First-principles data

Task: estimate the revTPSS result for orthorhombic InSbPAs (Pmm2, orthorhombic) (remark: doubtful).
Answer: mean Fermi speed 6.504 10⁵ m/s

Task: estimate the GGA-PBE result for beta-HGaO2.
Answer: mean atomic volume 8.2 A^3/atom
As measured, HGaO2 (Pnma) has a volume of 8.19 Å³/atom (diffraction).

Q: What does GGA-PBE give for NaLi3H4 (Pmmm) (remark: doubtful)?
A: The total (electronic + ionic) dielectric constant is 38.2.

Q: What does GGA-PBE give for Cd2Sb2O7 (Fd-3m)?
A: The unit-cell parameter a is 10.45 angstrom, the ρ is 6.754 g/cm^3 and the average nearest-neighbor distance is 2.074 angstrom.
In the lab, Cd2Sb2O7 (Fd-3m) shows a = 10.18 Å (cubic, romeite type).

Task: estimate the r2SCAN meta-GGA result for Ir3Ge7-type Mo3Sb7 (remark: doubtful).
Answer: N(E) within ~0.4 eV of EF 0.689 states/eV per atom

Task: estimate the MACE-MPA-0 (machine-learned potential) result for orthorhombic TiSnSe4 (Pmn2_1, orthorhombic) (remark: doubtful: it includes the strain energy of another functional's geometry).
Answer: ΔE relative to the P3m1 ordered structure (0% unlike pairs) 4.271 meV per atom

Q: What does GGA-PBE give for rhombohedral ScTiC2 (R-3m, rhombohedral) ([0001] axis strained uniaxially by -2%)?
A: The mean atomic volume is 11.3 A^3/atom.

Q: What does DFT-LDA give for tetragonal PbHfO3 (P4mm, tetragonal)?
A: The relative energy E_rel (reference: Pm-3m structure) is -31.31 meV per atom.

Task: estimate the B3LYP result for cubic Sc3AlN4 (P-43m, cubic) ([110] axis strained uniaxially by +0.75%).
Answer: calculated minimum vertical band gap 4.085 eV

Q: What does GGA-PBEsol give for monoclinic ZrWMo2N4 (P2/m, monoclinic) (-1% (010) biaxial strain)?
A: The mean atomic volume is 10.2 A^3/atom.

Task: estimate the GGA-PBE result for orthorhombic SrTiO3 (Imma, orthorhombic) (-2.4% (001) biaxial strain).
Answer: unit-cell parameter a 5.436 angstrom, unit-cell parameter b 7.680 angstrom, cell parameter along the c axis 5.666 angstrom, ρ 5.152 g/cm^3, average nearest-neighbor distance 2.079 angstrom and minimum first-shell distance around Ti 1.934 angstrom
In experiments on unstrained SrTiO3 (Pm-3m), the density is 5.13 g/cm³ (synthetic).

Task: estimate the GGA-PBEsol result for monoclinic Hf5Zr2C7 (C2/m, monoclinic) (-1% (100) biaxial strain).
Answer: N(E) within ~0.4 eV of EF 0.149 states/eV per atom, strain energy Es 4.270 meV per atom and average in-plane stress (σxx + σyy)/2 (tensile > 0) -5.584 GPa

Task: estimate the AM05 result for tetragonal Ba2YCu3O8 (P4/mmm, tetragonal) (-0.75% (100) biaxial strain).
Answer: N(E) within ~0.4 eV of EF 0.559 states/eV per atom

Q: What does PET-OMAD-S (machine-learned potential) give for tetragonal La2AgZnSb4 (P-4m2, tetragonal)?
A: The bulk modulus B0 is 63 GPa.

Q: What does PET-MAD-S 1.6+D3(BJ) (machine-learned potential) give for tetragonal Cd2SSe (P-4m2, tetragonal)?
A: The mean atomic volume is 26.6 A^3/atom.

Q: What does SCAN give for orthorhombic PdCoSn2 (Pnnm, orthorhombic)?
A: The N(E) within ~0.2 eV of EF is 0.498 states/eV per atom.

Q: What does MACE-MPA-0 (machine-learned potential) give for trigonal NbSi3C4 (P3m1, trigonal)?
A: The bulk modulus B0 is 190 GPa.

Task: estimate the r2SCAN meta-GGA result for orthorhombic VTa2NbC4 (Pmm2, orthorhombic) ([100] axis strained uniaxially by -1.5%).
Answer: strain energy Es 4.000 meV per atom and stress along the uniaxial loading direction (positive for tension) -7.575 GPa

Task: estimate the SevenNet-l3i5 (machine-learned potential) result for triclinic Ga4PAsSb2 (P1, triclinic) (P1-type order, 54% pairs of dissimilar atoms).
Answer: E_f -0.23 eV atom⁻¹

Q: What does GGA-PBEsol give for α-CsPbCl3?
A: The electron effective mass m* is 0.24 m0.

Task: estimate the GGA-PBEsol result for rutile MgF2 (P42/mnm) (-1.2% biaxial strain in the (001) plane) (remark: without LO-TO splitting).
Answer: highest phonon wavenumber at q = 0 (without LO–TO splitting) 523 cm^-1
Experiment gives unstrained MgF2 (P42/mnm) a highest zone-centre phonon of 515 cm⁻¹ (polarized Raman scattering at room temperature).

Task: estimate the DFT-LDA result for trigonal Cd7ZnSe8 (P3m1, trigonal).
Answer: harmonic mean of the directional hole effective masses 0.127 m0

Q: What does r2SCAN meta-GGA give for monoclinic MgSnZn2O4 (C2/m, monoclinic) (pressurized to 8 GPa)?
A: The maximum first-shell bond length around magnesium is 2.110 angstrom and the ΔV/V is -6.643 %.

Q: What does PET-OMAD-S (machine-learned potential) give for orthorhombic Zr2SiGe (Pmmm, orthorhombic)?
A: The wavenumber of the lowest-lying optical phonon at the Brillouin zone centre (negative if imaginary) is 95.81 cm^-1.